[r2SCAN] K2FeO3 (Cmcm): atomic volume = 17.8 Å³ per atom
[HSE06+D3] Mg3Fe2O4(OH)4 (P-3m1, no. 164): calculated bandgap energy = 3.29 eV
[PBE] rhombohedral Sb2Te3 (R-3m): magnetic moment per atom = 0.00 μB per atom
[r²SCAN+rVV10] CrMnSb (F-43m, no. 216): crystallographic density Dx = 6.36 g/cm^3, E_hull (compound itself excluded from the hull) = 73 meV per atom, atomisation energy per atom = 3.42 eV atom⁻¹, DOS at the Fermi level = 0.29 per eV per atom
[r²SCAN+rVV10] SrPbMnO4 (C2/m): maximum atomic magnetic moment μ_max = 2.40 Bohr magnetons, volume magnetization μ0M = 0.00 T, min(E_non-FM) − EFM = -55 meV per magnetic atom
[r²SCAN linear response, mean field] MgNi2WN4 (I4/mmm): linear-response MFA antiferromagnetic transition temperature T_N = 766 K
[HSE06] NaZnAs (P-6m2, no. 187): calculated bandgap energy = 0.85 eV
[r2SCAN] Sm2SCl4 (C2/c, no. 15): crystallographic density Dx = 4.61 g/cm^3, E_hull (compound itself excluded from the hull) = 4 meV per atom
[r²SCAN+rVV10] Lu3H2Te3F (P-62m, no. 189): atomic volume = 18.7 Å³ per atom
[r²SCAN+U+rVV10] Sr2CrO3Br (P4/nmm, no. 129): maximum atomic magnetic moment μ_max = 2.27 Bohr magnetons, volume magnetization μ0M = 0.00 T, min(E_non-FM) − EFM = -10 meV per magnetic atom
[r²SCAN+U] LiMn2F6 (Cmmm, no. 65): formation enthalpy = -2.93 eV atom⁻¹
[PBE] Ca3NiO4 (Pm-3m, no. 221): maximum atomic magnetic moment μ_max = 1.40 Bohr magnetons, volume magnetization μ0M = 0.00 T, min(E_non-FM) − EFM = -214 meV per magnetic atom
[vdW-DF3-opt2] thortveitite-type copper(II) pyroarsenate: maximum atomic magnetic moment μ_max = 0.56 Bohr magnetons, volume magnetization μ0M = 0.00 T, min(E_non-FM) − EFM = -45 meV per magnetic atom
[r²SCAN+U] Na3Ni4F18 (R3, no. 146): formation enthalpy = -1.96 eV atom⁻¹
[the Hubbard-I limit (on PBEsol, with multiplets scaled to measurement)] Sm2Y2BiSb (I4mm): unoccupied 4f state energy measured from the Fermi energy = 0.39 eV, lanthanide valence in the Hubbard-I approximation = 3
[r²SCAN+rVV10] ordered Hg0.5Zn0.5Te (I-42d, no. 122): formation enthalpy = -0.34 eV atom⁻¹
[r2SCAN] K2CdGeO4 (I-4): magnetic moment per atom = 0.00 μB per atom
[r2SCAN] lanthanum trifluoride (P6_3/m, no. 176): atomic volume = 16.5 Å³ per atom [lab value: LaF3 (P-3c1): volume = 13.69 Å³/atom (diffraction)]
[r2SCAN] Hf5Si3 (P6_3/mcm, no. 193): bulk modulus B = 147 GPa
[HSE06] LiDyS2 (R-3m, no. 166) (remark: 4f levels left out): calculated minimum direct energy gap = 3.88 eV
[r²SCAN+rVV10] TaNbTe (P4/nmm, no. 129): atomic volume = 21.6 Å³ per atom
[PBEsol] RuB3 (P-6m2, no. 187): magnetic moment per atom = 0.00 μB per atom
[r2SCAN] CeCrFeB6 (Imm2, no. 44): formation enthalpy = -0.53 eV atom⁻¹
[r²SCAN+rVV10] Li2CoCl4 (Cmmm, no. 65): maximum atomic magnetic moment μ_max = 2.60 Bohr magnetons, volume magnetization μ0M = 0.00 T, min(E_non-FM) − EFM = -3 meV per magnetic atom [lab value: ordered moment = 2.19 μB (for Co, in a crystal that orders only below 7 K, at 3.5 K, by neutron diffraction, on a powder), saturation moment per atom = 0.34 μB (powder, in a saturating field, 2.5 K, SQUID magnetisation at 70 kOe)]